1. Li₂WO₄ (Fd3̄m): r²SCAN r2SCAN-calculated ε_inf 3.19
2. K₄SnO₄ (P1̄): HSE calculated E_g 4.01 eV
3. Ac₂AgAu (Fm3̄m): GGA-PBE crystal density 10.32 g/cm³, decomposition energy (negative if stable) 27 meV per atom, energy of cohesion 3.76 eV atom⁻¹, total density of states (TDOS) at E_F 0.64 per eV per atom
4. H–Si(NH)–O–Si(NH)–OCH3 dimers: VASP (PBE, half hole) N 1s XPS peak shift -1.89 eV, Si 2p CLS (right atom) 1.80 eV
5. SrAuN(112̄) surface (C2/m): r2SCAN+rVV10 work function φ 3.20 eV
6. Ba₂SiSe₄ (P2₁/m): r²SCAN net spin moment 0.00 Bohr magnetons per atom
7. La₂ZnO₄ (I4/mmm): r²SCAN cell volume per atom 14.7 Å^3/atom
8. CaYCuI₆(21̄1̄2) surface (P312): r2SCAN+rVV10 (remark: perhaps lowered by a distortion) surface energy σ 0.18 J/m2
9. RbYSe₂ (R3̄m): HSE calculated E_g^dir 3.62 eV
10. RbAuS (Cmcm): r2SCAN+rVV10 cell volume per atom 28.8 Å^3/atom [measured: volume 29.63 Å³/atom (diffraction)]
11. LaSb₂O₄Cl (P4/mmm): r²SCAN crystal density 5.98 g/cm³, decomposition energy (negative if stable) 96 meV per atom, energy of cohesion 4.83 eV atom⁻¹
12. YO(NO₃) (Pcca): HSE calculated E_g 4.53 eV
13. Ag₃InF₆ (P2₁/c): r²SCAN formation energy -1.83 eV atom⁻¹
14. Tb₂ThAl₆ (P6/mmm): r²SCAN (remark: 4f moments left out) net spin moment 0.00 Bohr magnetons per atom
15. Si: silicon with 1 F and 2 Si added, structure 29ef24: our DFT code (PBEsol) energy difference ΔE with respect to the starting configuration -1.55 eV
16. Tl₂TeI₆ (P2₁/c): r2SCAN+rVV10 crystal density 5.97 g/cm³, decomposition energy (negative if stable) -33 meV per atom, energy of cohesion 2.20 eV atom⁻¹